First-principles data

Formula, Symmetry, Case, experimental value, Functional, Remark, Result
Bi4O5Se, "C2/c, monoclinic", -, -, HSE06, -, theoretical band-gap energy 1.3 eV
GeLaTi, "P4/nmm, tetragonal", -, -, r2SCAN, -, ΔE_f -0.7 eV/atom
Co2O7Pa2, "Fd-3m, cubic", -, -, r2SCAN+U, -, magnetic moment per atom 0.0 μB per atom
Cs2F6Se, "Fm-3m, cubic", -, -, r2SCAN, -, crystallographic density D_x 4.03 g cm⁻³; energy relative to the most stable decomposition products 7 meV atom⁻¹; cohesive energy 3.42 eV/atom
BaF4Mn, "Cmc2_1, orthorhombic", -, -, r2SCAN, -, ΔE_f -3.5 eV/atom
CrF6Fe, "P4_2nm, tetragonal", -, -, r2SCAN+rVV10, -, ΔE_f -2.8 eV/atom
SrNi2, Fd-3m, "double counting: fixed, kelvin: 600", -, PBEsol+DMFT at 600 K with a fixed double counting, -, relative DMFT spectral weight of the magnetic ions at the poorer gap edge (taken as 0 for no gap or a gap set by a wide band) 0.0 %
Ge2Ni2Y, "I4/mmm, tetragonal", -, -, r2SCAN+rVV10, -, crystallographic density D_x 7.42 g cm⁻³; energy relative to the most stable decomposition products -54 meV atom⁻¹; cohesive energy 5.19 eV/atom; total DOS at the Fermi energy 0.60 per eV per atom
CrCoGe, P63/mmc, -, -, PBE, -, crystallographic density D_x 8.12 g cm⁻³; energy relative to the most stable decomposition products 25 meV atom⁻¹; cohesive energy 4.41 eV/atom; total DOS at the Fermi energy 0.87 per eV per atom
ReB2-type B2W, -, nonmagnetic calculation, -, PBE, -, ΔE_f -0.4 eV/atom
RbCr(SO4)2, P-3, -, "saturation moment per atom = 0.25 μB (powder, 1.8 K, magnetisation against field)", r2SCAN+U, the magnetic order is undecided, maximum on-site magnetic moment 2.45 μ_B; μ_0M_s 0.21 T; energy of the lowest non-ferromagnetic order relative to the ferromagnetic state 0.0 meV per magnetic atom
Cs2AlF5, P4/mmm, -, -, r2SCAN, -, electronic dielectric permittivity ε_el (r2SCAN meta-GGA) 1.99
Cl10Cs3NW2, "I4/mmm, tetragonal", -, -, r2SCAN+U+rVV10, the magnetic order is undecided, magnetic moment per atom 0.0 μB per atom
KPaF6, Cmme, -, -, r2SCAN, -, magnetic moment per atom 0.0 μB per atom
Al5CeCu2, "Immm, orthorhombic", -, -, r2SCAN, -, crystallographic density D_x 4.84 g cm⁻³; energy relative to the most stable decomposition products -12 meV atom⁻¹; cohesive energy 4.11 eV/atom; total DOS at the Fermi energy 0.32 per eV per atom
Na2Ni2SnO6, C2, -, -, r2SCAN, -, volume 11 A^3/atom
HgNi2O4, "I4_1/a, tetragonal", -, -, r2SCAN+U, -, magnetic moment per atom 0.3 μB per atom
B11C58N11, "Pm, monoclinic", -, -, r2SCAN+rVV10, -, "theoretical ΔE (lowest direct gap − fundamental gap, free-standing 1L) 0.00 eV; depth of the highest occupied state below the vacuum level in an isolated layer 4.18 eV; ΔE_vac across an isolated layer 0.00 eV; theoretical band gap increase from bulk to freestanding monolayer 0.05 eV; total magnetic moment per area of an isolated single layer 0 μB per nm²"
Co3Sn2Zr2, "P-4m2, tetragonal", -, -, r2SCAN, the magnetic order is undecided, magnetic moment per atom 0.0 μB per atom
PbSe, "Cmcm, orthorhombic", -, -, r2SCAN+rVV10, -, magnetic moment per atom 0.0 μB per atom
Mo3Si4O8S6, P-62m, -, -, r2SCAN+rVV10, -, crystallographic density D_x 3.58 g cm⁻³; energy relative to the most stable decomposition products 42 meV atom⁻¹; cohesive energy 5.87 eV/atom
K6Mn7O18Sb3, "P-1, triclinic", -, -, r2SCAN+U, -, volume 14 A^3/atom
Cl2Pd, "C2/m, monoclinic", -, Cl2Pd (Pnnm): volume = 23.33 Å³/atom (diffraction), r2SCAN+rVV10, -, volume 23 A^3/atom
F8Na2U, "I4/mmm, tetragonal", -, -, r2SCAN+U, -, magnetic moment per atom 0.0 μB per atom
Al3BO6, "P1, triclinic", -, -, r2SCAN, -, magnetic moment per atom 0.0 μB per atom
C3CuLi2N3, "R3m, rhombohedral", -, -, r2SCAN, -, crystallographic density D_x 2.21 g cm⁻³; energy relative to the most stable decomposition products 299 meV atom⁻¹; cohesive energy 5.05 eV/atom
CLi2O3, "Cc, monoclinic", -, -, r2SCAN, -, magnetic moment per atom 0.0 μB per atom
Mn6NZn2(1 1 2) surface, "I4/mmm, tetragonal", -, -, r2SCAN, -, surface energy per unit area 1.7 J/m²
GdCuSb2, P4/nmm, -, -, r2SCAN, -, magnetic moment per atom 0.0 μB per atom
ClHg, "P-1, triclinic", -, ClHg (I4/mmm): volume = 27.35 Å³/atom (diffraction), r2SCAN+rVV10, -, volume 26 A^3/atom
BiClO, "R-3m, rhombohedral", -, "BiClO (tetragonal, P4/nmm): density = 7.72 g/cm³ (298 K)", r2SCAN+rVV10, -, crystallographic density D_x 6.80 g cm⁻³; cohesive energy 3.57 eV/atom
Fe2P4Sr, "I4/mmm, tetragonal", -, -, r2SCAN, -, maximum on-site magnetic moment 0.60 μ_B; μ_0M_s 0.00 T; absolute spin polarisation at the Fermi level 0.0 %; energy of the lowest non-ferromagnetic order relative to the ferromagnetic state -6 meV per magnetic atom